{"compound": "BaPt2Si (barium platinum silicide)", "space_group": "Pmmn, no. 59", "method": "optPBE-vdW", "mean atomic volume [Å³ per atom]": 23.5}
{"compound": "CsAuTe (cesium gold telluride)", "space_group": "Cmcm, no. 63", "method": "r2SCAN meta-GGA", "mean atomic volume [Å³ per atom]": 43.3, "measured": "CsAuTe (Pmma): volume 39.55 Å³/atom (diffraction)"}
{"compound": "Hf-Ga compound Hf5Ga3", "space_group": "P4/mmm, no. 123", "method": "N12", "mean atomic volume [Å³ per atom]": 18.8, "measured": "Hf5Ga3 (P63/mcm): volume 19.48 Å³/atom (diffraction)"}
{"compound": "Zr12AlSi5C6", "space_group": "P-62m", "method": "r2SCAN meta-GGA", "mean atomic volume [Å³ per atom]": 16.4}
{"compound": "CsCl-type NiMn", "system": "+1% uniaxial strain along [001]", "method": "MEAM (force field)", "mean atomic volume [Å³ per atom]": 11.6, "measured": "unstrained NiMn (Pm-3m): volume 13.23 Å³/atom (diffraction)"}
{"compound": "Si3GeC2", "space_group": "Cmc21, no. 36", "method": "MACE-MPA-0 (machine-learned potential)", "mean atomic volume [Å³ per atom]": 13.5}
{"compound": "ScCr4C4 (scandium chromium carbide)", "space_group": "I4/m, no. 87", "system": "+1% uniaxial strain along [110]", "method": "PET-OMat-S (machine-learned potential)", "mean atomic volume [Å³ per atom]": 10.3}
{"compound": "SnZnSe2", "space_group": "P3m1", "method": "r2SCAN+D3(BJ)", "mean atomic volume [Å³ per atom]": 27.3}
{"compound": "ThRhP (thorium rhodium phosphide)", "space_group": "F-43m, no. 216", "method": "DFT (PBEsol)", "mean atomic volume [Å³ per atom]": 21.3}
{"compound": "AlN (aluminum nitride)", "space_group": "Fm-3m, no. 225", "system": "-1% uniaxial strain along [110]", "method": "DFT (PBEsol)", "mean atomic volume [Å³ per atom]": 8.2, "measured": "unstrained AlN (P63mc): volume 10.43 Å³/atom (diffraction)"}
{"compound": "Rb2K2MgP2 (rubidium potassium magnesium phosphide)", "space_group": "R-3m, no. 166", "method": "DFT (PBEsol)", "mean atomic volume [Å³ per atom]": 37.7}
{"compound": "Pt-Li compound PtLi8", "space_group": "I4/mmm, no. 139", "system": "-1.2% biaxial strain in the (001) plane", "method": "DFT (PBEsol)", "mean atomic volume [Å³ per atom]": 16.5}
{"compound": "In2Ga3P4Sb", "space_group": "Cm, no. 8", "system": "-1.2% uniaxial strain along [010]", "method": "PET-OMat-S (machine-learned potential)", "mean atomic volume [Å³ per atom]": 24.4}
{"compound": "Ni3Sb (nickel antimonide)", "space_group": "Pm-3m, no. 221", "method": "MS-PBEl", "mean atomic volume [Å³ per atom]": 12.6, "measured": "Ni3Sb (Pmmn): volume 13.02 Å³/atom (diffraction)"}
{"compound": "ε-Ti2N", "space_group": "P42/mnm", "system": "-1.2% biaxial strain in the (100) plane", "method": "HSE06 hybrid DFT", "mean atomic volume [Å³ per atom]": 11.9, "measured": "unstrained Ti2N (P42/mnm): volume 12.37 Å³/atom (diffraction)"}
{"compound": "Mo-Pd-Au compound MoPd4Au3", "space_group": "I4/mmm, no. 139", "method": "DFT (PBEsol)", "mean atomic volume [Å³ per atom]": 15.5}